Calculated properties

| Formula | Space group | Case | measured | Theory | Remark | Result |
|---|---|---|---|---|---|---|
| tetragonal BaAuZnGa2(100) | I-4m2 | 9.2 Å slab | - | DFT-r2SCAN | - | work function 3.56 eV |
| monoclinic AsP5 | Cm | - | - | r2SCAN+D3(BJ) | - | volume 20.3 Å³ per atom |
| tetragonal protactinium tetrachloride(110) | I41/amd | 8.8 Å slab | - | DFT-r2SCAN | - | ionization energy 5.83 eV |
| Sn7Ge6Si3 | Pm | neutral Ge vacancy (site 4 of 6), 32-atom cell | - | DFT-HSE06 | - | calculated gap between filled and empty levels 0.000 eV |
| LaAuS2 | R-3m | (10-10) surface, 7.7 Å film | - | DFT-PBEsol | doubtful: the gap is so narrow that the bands may be crossed or inverted | calculated smallest direct gap 0.245 eV |
| rhombohedral Cs5CuAs2 | R-3m | - | - | optPBE-vdW | - | calculated widest gap near the Fermi level 0.726 eV; calculated gap between filled and empty levels 0.726 eV |
| tetragonal La2YSb2 | P4/mbm | - | - | OFR2 | - | density of states within about 0.4 eV of the Fermi level 0.889 states/eV per atom |
| rhombohedral BaCu4P2(10-11) | R-3m | 3.4 Å slab | - | DFT-HSE06 | - | calculated band gap 0.00 eV |
| Mn3Si2Te6 | P-31c | - | ordered moment = 4.2 μB (single crystal, for Mn, 4 K, single-crystal neutron diffraction) | DFT-PBEsol | not the ground state; doubtful: the moment doesn't fit the electron count, so bands are partly filled on this k-mesh | density of states within about 0.4 eV of the Fermi level 0.566 states/eV per atom; spin polarisation near the Fermi level -12.73 %; largest spin moment on one atom 3.998 μB |
| hexagonal SrAl2As2 | P63/mmc | neutral arsenic vacancy, pure-element reservoirs, 40-atom supercell | - | DFT (LDA) | doubtful: it includes the strain energy of another functional's geometry | formation energy 3.42 eV |
| CaLa2Te3 | - | (10-10) surface slab, ~12 Å thick ({211} of the parent cubic lattice), outermost La replaced by Lu | - | DFT-HSE06 | - | density of states within about 0.2 eV of the Fermi level 0.523 states/eV per atom |
| tetragonal Pt3Al | P4/mbm | substitutional bismuth impurity at the platinum site (site 3 of 3), substitution level 1/24 | - | HSE12s | - | density of states within about 0.4 eV of the Fermi level 0.327 states/eV per atom |